DFT results

r2SCAN+rVV10 predicts that Li3PbSb3Te7 [R3] has a ΔH_f of -0.50 eV/atom.
r2SCAN gives Mn3RuOs [Imm2] a mean atomic volume of 13.4 Å³/atom.
r2SCAN predicts that MgB2N2 [R-3m] has a mean atomic volume of 7.2 Å³/atom.
r2SCAN+rVV10 gives K2NiAs2 [Cmcm] a lowest optical phonon frequency of 57 cm^-1 and a top of the phonon spectrum at Γ with the LO–TO correction applied of 337 cm^-1.
r2SCAN gives Na4WO5 [I4] a shear modulus of elasticity of 33 GPa and a Young's modulus of 81 GPa.
HSE06 predicts that sodium cyanate (NaOCN) [R3m] has a calculated smallest direct gap of 6.11 eV and a mass density of 1.86 g/cm³. In the lab, it shows a density of 1.937 g/cm³ (F5_1 type).
r2SCAN+rVV10 gives AlSnF5 [Imma] a mass density of 3.61 g/cm³, a ΔE vs. competing phases of 116 meV atom⁻¹ and an E_coh per atom of 4.83 eV/atom.
r2SCAN gives silver bromide (AgBr) [Cmmm] a mean atomic volume of 24.1 Å³/atom. In the lab, AgBr (Fm-3m) shows a volume of 24.07 Å³/atom (diffraction).
r2SCAN+D4 predicts that GaSe [P-3m1] has an energy cost of exfoliation per unit area (ΔE_exf) of 14.1 meV/Å².
r2SCAN+rVV10 predicts that natroaphthitalite (KNa3(SO4)2) has a lowest zone-center optical phonon frequency of -125 cm^-1 and a top of the phonon spectrum at Γ with the LO–TO correction applied of 1257 cm^-1.
r2SCANh gives AgSn2Se2I [R3m] a calculated E_gap of 1.52 eV.
PBEsol predicts that ordered Hf0.5Zr0.5O2 [I-4m2] has a mean atomic volume of 14.1 Å³/atom.
r2SCAN predicts that Mg2BiI [R-3m] has an electron band mass of 0.37 m_0.
r2SCAN gives Sr4NiAu [Pmc21] a mean atomic volume of 37.3 Å³/atom.
r2SCAN gives Eu2MgSi2O7 [P-421m] a ΔH_f of -3.19 eV/atom.
r2SCAN predicts that PdPt2In6 [P-3m1] has a mass density of 10.01 g/cm³, a ΔE vs. competing phases of 4 meV atom⁻¹, an E_coh per atom of 3.88 eV/atom and an electronic density of states at the Fermi level N(E_F) of 0.37 per eV per atom.
r2SCAN gives CaCdO2 [I41/amd] a mean atomic volume of 13.3 Å³/atom.
HSE06 predicts that HgAl2S4 [I-4] has a ΔH_f of -0.97 eV/atom.
r2SCAN+rVV10 predicts that potassium tetrafluoroargentate(III) (KAgF4) [I4/mcm] has a ΔH_f of -1.95 eV/atom.
r2SCAN+rVV10 gives KCu2Sb4 [C2/c] (spin-paired calculation) a mean atomic volume of 28.4 Å³/atom.
r2SCAN predicts that Ca4Ga3Si5 [Fmm2] has a ΔE vs. competing phases of 26 meV atom⁻¹ and an electronic density of states at the Fermi level N(E_F) of 0.32 per eV per atom.
r2SCAN predicts that AgZn2InS4 [I-42m] has a static dielectric constant of 9.1.
r2SCAN+rVV10 with independent particles and HSE06's gap gives uranyl fluoride (UO2F2) [R-3m] a high-frequency dielectric constant ε_∞ in the independent-particle approximation of 2.84, an Abbe number V_d of 59.6, a maximum theoretical power conversion efficiency (PCE) of a solar absorber layer 500 nm thick of 0.0 % and a linear absorption coefficient at a wavelength of 589 nm of 0.00 per μm.
HSE06 predicts that Rb2Hf2O5 [C2/m] has a calculated E_gap of 5.15 eV.